Crystal & Space group & Case & Method & Remark & Result & expt. \\
\hline
Pt2AgNiSi4 & Pm & - & DFT-PBEsol & - & DOS within ~0.2 eV of E_F 0.321 states/eV per atom & - \\
Ca2Al3Ga5 & Amm2 & +1% biaxial strain in the (010) plane & optPBE-vdW & - & DOS within ~0.2 eV of E_F 0.239 states/eV per atom; E(ε) − E(0) 1.158 meV/atom; average of the two in-plane principal stresses (tension taken as positive) 0.996 GPa & - \\
Sr4Ru2CoNiSi4 & Aem2 & - & r2SCAN+rVV10 & - & average volume per atom 24 A^3/atom & - \\
Hf3TaNi4 & P4/mmm & - & MACE-MPA-0 (machine-learned potential) & - & average volume per atom 16 A^3/atom & - \\
CoGe2 & Cmce & -1% uniaxial strain along [100] & DFT-r2SCAN & - & cell length a 10.68 Å; cell length b 5.615 Å; unit-cell edge length c 5.616 Å; mass density 8.054 g/cc; avg. NN distance r_NN 2.443 Å; minimum first-shell coordination distance d_min of Co 2.436 Å & unstrained CoGe2 (face-centered orthorhombic): density = 7.5 g/cm³ \\
LiAgIn2Se4 & I-4 & - & r2SCAN+D3(BJ) & - & formation energy per atom -0.8 eV/atom & - \\
Ag8Co & I4/mmm & - & EAM (force field) & not the ground state & average volume per atom 16 A^3/atom & - \\
YPo & P63/mmc & - & DFT-HSE06 & without LO-TO splitting & highest optical phonon frequency at Γ 152 1/cm & - \\
CoPtGe8 & C222 & - & PET-OMat-S (machine-learned potential) & - & formation energy per atom -0.1 eV/atom & - \\
alpha-WCl6 & - & at 3 GPa & vdW-DF-C09 & - & average volume per atom 21 A^3/atom & WCl6 (R-3) at ambient pressure: volume = 25.50 Å³/atom (diffraction) \\
NiAs-type IrSn & P63/mmc & at 3 GPa & DFT-r2SCAN & - & (V − V_0)/V_0 -1.675 % & - \\
Ta3W3Ti2 & Immm & at 12 GPa & DFT-PBEsol & - & average volume per atom 16 A^3/atom & - \\